Within DFT-r2SCAN, Sn2SiGe3 in P3m1 is found to have a cell volume per atom of 26.2 Å³/atom.

SrCdF4 in P4/mmm was studied in DFT-PBEsol, where its cell volume per atom equals 14.5 Å³/atom.

Al6As2PSb3 in Cm was studied in DFT-PBE, where its cell volume per atom equals 26.2 Å³/atom.

Ba2Pd4BiAs3 in I4mm was studied in DFT-r2SCAN, where its cell volume per atom equals 23.8 Å³/atom.

ZrSnGeSi3N8 in Pm was studied in PW91, where its cell volume per atom equals 12.8 Å³/atom.

Within DFT-r2SCAN, YRe2GeC in Cmcm is found to have a cell volume per atom of 16.1 Å³/atom.

Within SevenNet-0 (machine-learned potential), SnGeSi14 in R3 is found to have a cell volume per atom of 19.6 Å³/atom.

Within DFT-PBE, TiNbAl4 in Amm2 is found to have a cell volume per atom of 16.4 Å³/atom.

Ga2Sc3AlB2N8 in C2 was studied in MACE-MPA-0 (machine-learned potential) (remark: doubtful: it relaxed to a cell whose proportions differ from the given one's by over 8%), where its cell volume per atom equals 10.7 Å³/atom.

NiCu2 in Immm was studied in DFT-PBEsol, where its cell volume per atom equals 11.0 Å³/atom.

Within SevenNet-0 (machine-learned potential), Hf2ZrTi3NiAl2 in Pm is found to have a cell volume per atom of 18.2 Å³/atom.

Within rev-vdW-DF2, SnBiSbTe4 in R3m is found to have a cell volume per atom of 33.3 Å³/atom.

Within PBE+D4, Tl3AlGa2Se5Te in Cm is found to have a cell volume per atom of 28.4 Å³/atom.

Within DFT-PBEsol, Ga2Se3 in R-3c is found to have a cell volume per atom of 21.3 Å³/atom. When Ga2Se3 (Cc) is measured, the volume is 24.56 Å³/atom (diffraction).

Within PET-OMat-S (machine-learned potential), Mg2HgZn2Te5 in R3m is found to have a cell volume per atom of 33.0 Å³/atom.

AuCuSn2 in P-3m1 was studied in PET-OMat-S (machine-learned potential), where its cell volume per atom equals 21.6 Å³/atom.

K3AuSi3Ge in Pmn21 was studied in DFT-PBEsol, where its cell volume per atom equals 28.8 Å³/atom.

Within PBE+D3(BJ), WMo2SnTe8 in Pm is found to have a cell volume per atom of 25.4 Å³/atom.

arsenopyrite (FeAsS) was studied in PET-OMat-S (machine-learned potential), where its cell volume per atom equals 14.5 Å³/atom. Experiment gives FeAsS (P21/c) a volume of 14.62 Å³/atom (diffraction).

Within PET-OMat-S (machine-learned potential), C11b Cr2Al in I4/mmm is found to have a cell volume per atom of 12.9 Å³/atom.

Within GFN1-xTB (tight binding), Ge3Sn in P3m1 is found to have a cell volume per atom of 26.2 Å³/atom.

Within DFT-r2SCAN, AlIn3P2O10 in P1 is found to have a cell volume per atom of 12.4 Å³/atom.

Within PET-OMat-S (machine-learned potential), MgCdS2 in P3m1 is found to have a cell volume per atom of 24.6 Å³/atom.

B2 RuSi was studied in SevenNet-0 (machine-learned potential), where its cell volume per atom equals 12.7 Å³/atom.

Within DFT-PBE, SrCu2N2 in P2/m is found to have a cell volume per atom of 14.6 Å³/atom.

SnSiS3 in R3c was studied in DFT-PBEsol, where its cell volume per atom equals 25.9 Å³/atom.

Within MACE-MPA-0 (machine-learned potential), AgInTe2 in R-3m is found to have a cell volume per atom of 27.9 Å³/atom. When AgInTe2 (I-42d) is measured, the volume is 33.02 Å³/atom (diffraction).

LaAuAl3 in I4mm was studied in DFT-PBEsol, where its cell volume per atom equals 20.5 Å³/atom.

Within r²SCAN+D3(BJ), GaS in P-6m2 is found to have a cell volume per atom of 21.4 Å³/atom. Measurements on GaS (P63/mmc) find a volume of 21.57 Å³/atom (diffraction).

CrMnTe2 in P-3m1 was studied in PET-OMat-S (machine-learned potential), where its cell volume per atom equals 23.2 Å³/atom.

Hf2ZrSe6 in P-31m was studied in r²SCAN+D3(BJ)-ATM, where its cell volume per atom equals 25.6 Å³/atom.

Within rigid-ion Morse (force field), SnSi2GeO8 in Pmmm is found to have a cell volume per atom of 9.5 Å³/atom.